## Mg4 Sr1 (I4/m, no. 87), (110)-oriented surface, 20.3 Å thick layer
HISS results
calculated band gap Eg: 0.0 eV

## CsBeF3 (P212121)
HSE06 results
calculated band gap Eg: 8.9 eV

## Ga2 Ge2 O7 (P2₁/c, no. 14), (010)-oriented surface, 9.7 Å thick layer
PBEsol results
calculated band gap Eg: 2.0 eV

## Br1 Cs2 I4 Tl3 (C2/m, no. 12)
HSE06 results
calculated band gap Eg: 3.5 eV

## Rh2 Ru1 (P-3m1, no. 164), (11-20)-oriented surface, 6.7 Å thick layer
PBEsol results
calculated band gap Eg: 0.0 eV

## tungsten ditelluride (P-6m2, no. 187)
HSE06 results
calculated band gap Eg: 1.4 eV
experiment: WTe2 (1T', 6-layer polytype): band gap = 0.06 eV (quantum spin Hall monolayer on bilayer graphene/6H-SiC, scanning tunneling spectroscopy)

## Ag1 Ca2 (I4/mcm, no. 140)
PBEsol results
calculated band gap Eg: 0.0 eV

## Al1 Bi1 O3 (Pcca, no. 54), (001)-oriented surface, 14.7 Å thick layer
LDA results
calculated band gap Eg: 1.8 eV

## N3 O2 Zr8 (C2/m, no. 12)
HISS results
calculated band gap Eg: 0.0 eV

## Sr5SnS6 (C2/m)
PBE0 results
calculated band gap Eg: 3.5 eV

## Br1 N1 Zn2 (Pna2₁, no. 33)
HSE06 results
calculated band gap Eg: 3.3 eV
experiment: band gap = 3.28 eV

## Rh4Pt5 (I4/mmm)
r²SCAN+D3(BJ)-ATM results
calculated band gap Eg: 0.0 eV

## TaW (Fd-3m), (110) surface, 6.8 Å film
PBEsol results
calculated band gap Eg: 0.0 eV

## tetragonal pentavanadium trisilicide, (101)-oriented surface, 8.4 Å thick layer
HSEsol results
calculated band gap Eg: 0.0 eV
experiment: bulk V5Si3 (I4/mcm): band gap = 0 eV (metallic, no gap)

## Ga1 Pd1 Sr1 (P-62m, no. 189)
r2SCAN results
calculated band gap Eg: 0.0 eV

## Co1 Ir2 (C2/m, no. 12), (100)-oriented surface, 14.0 Å thick layer
BLYP results
calculated band gap Eg: 0.0 eV